Benchmark for GdZn5 (P6/mmm)

Lattice constant a: calculated: DFT (PBEsol) 5.248 Å | expt.: 5.383 Å (diffraction)
Lattice constant c: calculated: DFT (PBEsol) 4.146 Å | expt.: 4.215 Å (diffraction)
Volume: calculated: DFT (PBEsol) 16.48 Å³/atom; SevenNet-l3i5 (machine-learned potential) 17.47 Å³/atom | expt.: 17.63 Å³/atom (diffraction)